| crystal | symmetry | case | experiment | theory | remark | result |
|---|---|---|---|---|---|---|
| AlB2N3 | Amm2 | under an applied pressure of 4 GPa | - | PBE+D3(BJ) | - | cell volume per atom 10 Å³/atom |
| Ba3Eu2Hg5Sn | P-6m2 | - | - | PBE+U | - | cell volume per atom 35 Å³/atom |
| LaTiO3 | P-3m1 | - | LaTiO3 (phase not stated): saturation moment per atom = 0.0014 μB (polycrystal, 4.2 K, weak ferromagnet, approximate value) | HSE | - | net spin moment 0.2 μB/atom |
| L11 NiCu | R-3m | - | - | GGA-PBEsol | - | a 2.476 Å; cell length c 12.24 Å; calculated density 9.374 g/cc; average distance from each atom to its closest neighbor 2.476 Å |
| LiCa2YTi4O12 | I4/mmm | under an applied pressure of 4 GPa | - | B3LYP | - | calculated electronic band gap 3.8 eV |
| Ga2PI | R3m | - | - | DFT-LDA | - | calculated lowest direct band-gap energy E_dir 0.862 eV |
| hexagonal-diamond Ge | P63/mmc | - | highest zone-centre phonon = 299 cm⁻¹ (4-layer polytype, powder, Raman) | Tersoff (force field) | without LO-TO splitting | ω_max(Γ) 330 cm⁻¹ |
| Zn3SeTe2 | C222 | - | - | GGA-PBE | - | formation energy per atom -0.4 eV/atom |
| Pb2ZrSnO6 | P4/mmm | - | - | GGA-PBE | - | harmonic average of the effective mass of holes over crystal directions 1.665 m_e |
| MgCdZn2Si2O8 | C2 | -1.5% biaxial strain in the (010) plane, other dimensions held | - | WC | doubtful | harmonic average of the effective mass of holes over crystal directions 2.801 m_e |
| 1T-SnSe2 | P-3m1 | - | smallest direct gap = 1.62 eV (CdI2 type (C6), direct transition, optical absorption) | HSE | - | calculated lowest direct band-gap energy E_dir 1.500 eV |
| SnMoO5 | Amm2 | under an applied pressure of 10 GPa | - | r2SCAN+D3(BJ) | doubtful | N(E) within ~0.2 eV of EF 0.118 states/eV per atom |